First-principles data

* In<sub>2</sub>SeS, 2D slab, -1.2% biaxial strain in its plane: HSE06@PBE (remark: doubtful) EA 4.21 eV
* Ca2VN3 (space group C2/c), at 4 GPa: DFT (PBEsol) atomic volume 13.2 Å3/atom [experiment: Ca2VN3 (C2/c) at ambient pressure: volume 14.09 Å³/atom (293 K, diffraction)]
* Ge<sub>2</sub>VSbTe<sub>5</sub> (space group P3m1), -1.6% biaxial strain in the (0001) plane: rev-vdW-DF2 atomic volume 27.3 Å3/atom
* CaF2 (space group Pnma): SevenNet-l3i5+D3(BJ) (machine-learned potential) enthalpy of formation -4.01 eV atom⁻¹ [experiment: CaF2 (Fm-3m): formation enthalpy -4.196 eV/atom]
* Sr3Ni2O5 (space group Immm), +1.2% biaxial strain in the (100) plane: DFT (PBE) magnetic moment per atom 0.08 Bohr magnetons per atom
* zinc-blende boron phosphide, -1.5% uniaxial strain along [111]: DFT (r2SCAN) (remark: without LO-TO splitting) highest optical phonon frequency at Γ 841 1/cm [experiment: unstrained BP (zinc blende, F-43m): highest zone-centre phonon 794 cm⁻¹ (300 K, Raman scattering)]
* NiCu<sub>5</sub>Al<sub>2</sub> (space group R-3m): EAM (force field) lowest zone-centre optic mode frequency (negative when imaginary) 90.61 1/cm
* K2Be2AsBi (space group P-6m2): SCAN atomic volume 25.9 Å3/atom